Compound  Symmetry  System  Theory  Remark  Result  measured
orthorhombic Fe2RbS3  Cmcm  -  DFT-HSE06  -  calculated energy gap 2.41 eV  -
LiVF3  P6322  -  DFT-r2SCAN  -  average volume per atom 11.0 Å^3/atom  -
Gd2MgO4  Fd-3m  -  DFT-r2SCAN  -  max. atomic moment 6.85 Bohr magnetons; saturation magnetization 0.00 T; energy by which FM order is favored over the best competing order -3 meV per magnetic atom  -
FeB-type PtY  -  -  the RPA on formation and cohesion (on r2SCAN's orbitals)  -  RPA cohesive energy 6.25 eV/atom; RPA-calculated E_form -1.32 eV/atom  formation enthalpy = -208 kJ/mol, or -1.078 eV/atom (powder, direct synthesis calorimetry at 1473 K)
rhombohedral ZnPrBaSbO6  R3  -  DFT-r2SCAN  -  average volume per atom 13.2 Å^3/atom  -
PtSi2P4  Pna21  -  r2SCAN+rVV10  -  net magnetization 0.00 Bohr magnetons per atom  -
chalcopyrite lithium indium telluride  -  light: lamp, lifetime: 1, gap: HSE06, bands: semilocal, shift: -0.3  a photovoltaic cell's simulation (drift-diffusion from r2SCAN and HSE06, with an input set by hand)  with an input set by hand  photovoltaic efficiency η under lamplight 28.4 %; Voc under lamp light 0.83 V; short-circuit current per unit incident power under lamp illumination 444 mA/W; fill factor (FF) under the lamp 77 %  -
orthorhombic AlMnF7  Pmmn  -  r2SCAN+U  -  max. atomic moment 2.35 Bohr magnetons; saturation magnetization 0.00 T; energy by which FM order is favored over the best competing order -4 meV per magnetic atom  -
CoSn-type iron monostannide  -  -  DFT-r2SCAN  -  B0 95 GPa  -
tetragonal TiMn2O6  P42/mnm  -  r2SCAN+U  -  crystallographic density Dx 4.85 g cm⁻³; energy relative to competing phases 15 meV/atom  -
monoclinic ordered Hg0.2Zn0.8Se  P21  -  r2SCAN+rVV10  -  B0 64 GPa  -
tetragonal Tl5Te2Cl  I4/mcm  -  r2SCAN+rVV10  -  shear modulus 12 GPa; E-modulus 31 GPa  -